Simulation summary

According to r²SCAN, Cs substituting for Ba (Cs_Ba) in Bi3PtBa (space group P1) (1-in-6 replacement) has a lattice constant a of 6.662 Å, a lattice constant b of 6.620 Å, a lattice constant c of 7.161 Å, a mean distance from the doped site to its 16 nearest neighbours of 3.890 Å and a change in volume per atom of 0.544 %.
At the r²SCAN level, PtMgSi (space group Pnma) shows a lattice constant a of 6.529 Å, a lattice constant b of 4.082 Å and a lattice constant c of 7.204 Å. When it is measured, a = 6.532, b = 4.101, c = 7.175 Å (orthorhombic TiNiSi-type, 300 K, Pnma setting, powder XRD, on the paper's own axes).